Compound & Space group & lab value & Method & Result \\
\hline
orthorhombic ZrGeO4 & Cmmm, No. 65 & - & GGA-PBE & ρ 5.497 g/cm3; ⟨dNN⟩ 1.964 Å; lattice constant a 6.601 Å; lattice parameter b 6.751 Å; c-axis lattice parameter 3.089 Å; Ge-site bond length averaged over the 6 nearest neighbours 1.959 Å \\
fluorite-type PtAl2 & Fm-3m & density 7.963 g/cm³ (X-ray), a = 5.912 Å (anti-CaF2 type, powder XRD with LaB6 standard) & GGA-PBE & ρ 7.843 g/cm3; ⟨dNN⟩ 2.578 Å; lattice constant a 5.953 Å; Al-site bond length averaged over the 4 nearest neighbours 2.578 Å \\